compound; space group; case; functional; calculated energy gap [eV]; expt.
AgInSe2O8; C2/m; -; r2SCAN; 1.50; -
BaF2; P63/mmc; -; LDA; 5.82; BaF2 (Fm-3m): band gap = 10.5 eV
stannite Cu2CdSiTe4; I-42m; -; TASK; 1.19; -
LiAgGa2S4; I-4; -; DD-RSH-CAM; 3.83; -
CaPd2Sb; R-3m; on the lattice of SrPd2Sb; HSE06; 0.00; -
AgSc2AsSe2; I-4m2; -; r2SCAN+SOC; 1.27; -
galena (lead sulfide); Fm-3m; -; BLYP; 0.72; band gap = 0.41 eV (powder, diffuse reflectance)
AuTaF6; P4_2/mcm; -; GW (G0W0 from HSE06); 5.48; -
Mg2Ge4S3Se3; Cm; -; GW (G0W0 from r2SCAN); 0.84; -
BaAg2SiS4; I222; on the lattice of BaAg2SiSe4; SCAN; 1.24; unstrained BaAg2SiS4 (I-42m): band gap = 2.32 eV (powder, diffuse reflectance)
Sc3CoAl3Si2; P-62m; -; SCAN; 0.00; -
HgSb2S2Cl2; C2/m; on the lattice of HgSb2Se2Cl2; rSCAN; 1.34; -
ZrSnO4; P2_1/c; -; PBEsol; 2.58; -
ordered MnAs2.5P1.5; P1; -; r2SCAN+rVV10; 0.30; -
CaPdBi2O6; R3; -; PBEsol; 1.04; -
Hf2GeTiO8; Cmm2; on the lattice of Hf2ZrTiO8; DD-RSH-CAM; 4.76; -
BaTiN2; P4/nmm; -; RS-DDH; 1.73; -
Tl3In2Cl2Br3; Cm; +1.2% biaxial strain in the (001) plane; RS-DDH; 3.17; -
Cs3K2AgSb2; R-3m; -; HSE06; 1.55; -
AgGaTeS; I2_12_12_1; -; GW (G0W0 from r2SCAN); 1.63; -
Sc2GaAlN4; P3m1; -; HSE06; 3.97; -
Zr3CdC; Pm-3m; on the lattice of Zr3InC; r2SCAN; 0.00; -
Ag4LiI5; R-3m; -; HSE06; 2.21; -
TiIrPtAu; Pmmm; -; HSE06; 0.00; -